Simulation summary

Na2Ga2SSe3 (P3m1) was studied in PBE+D3(BJ), where its formation energy equals -0.1 eV per atom. TaSiCSn (#156) was studied in MACE-MPA-0 (machine-learned potential), where its lowest optical phonon at the zone centre (negative if imaginary) equals -35.92 cm⁻¹. Within r²SCAN, Ga<sub>6</sub>ScAlN<sub>8</sub> (#12) is found to have a formation energy of -0.6 eV per atom. Within SevenNet-l3i5+D3(BJ) (machine-learned potential), SiGeP<sub>2</sub>O (#4) ((010) in-plane biaxial strain of +0.5%) is found to have an energy relative to the unstrained cell of 0.391 meV/atom and a mean in-plane stress, positive in tension of 0.738 GPa. tetragonal lead(II) titanate (#99) ((001) in-plane biaxial strain of +0.8%) was studied in MACE-MPA-0+D3(BJ) (machine-learned potential), where its energy relative to the unstrained cell equals 0.632 meV/atom and its mean in-plane stress, positive in tension equals 1.055 GPa. ScBa<sub>2</sub>SbO<sub>6</sub> (#123) (ordered P4/mmm structure with 67% unlike-atom pairs) was studied in r2SCAN0, where its calculated band gap equals 5.0 eV. Experiment gives ScBa2SbO6 (Fm-3m) a band gap of 4.2 eV (powder, diffuse reflectance). Within PBE, triiron tetraselenide (Fe<sub>3</sub>Se<sub>4</sub>) (#12) (NM calculation) (remark: doubtful: it includes the strain energy of another functional's geometry) is found to have an energy relative to the ferromagnetic start of 41.25 meV per Fe atom. Within PBEsol, WSnO<sub>5</sub> (#107) (at the lattice parameters of TiWO<sub>5</sub>) (remark: doubtful) is found to have a hole mass (harmonic mean over directions) of 1.398 m_e. Within PBE+U, MnHf3O4F6 (Fm-3m) is found to have a volume of 11 Å³ per atom. Within r2SCAN+rVV10, 2H-tungsten(IV) selenide ((0001) in-plane biaxial strain of +3%) is found to have a lowest optical phonon at the zone centre (negative if imaginary) of 20.26 cm⁻¹. Within rigid-ion Morse (force field), tetragonal perovskite strontium zirconium trioxide is found to have a volume of 14 Å³ per atom. Measurements on SrZrO3 (Pnma) find a volume of 13.79 Å³/atom (diffraction). CoMn<sub>2</sub>Li<sub>3</sub>O<sub>6</sub> (#1) was studied in PBE+U, where its lattice constant a equals 5.079 Å, its lattice constant b equals 5.097 Å and its lattice constant c equals 5.205 Å.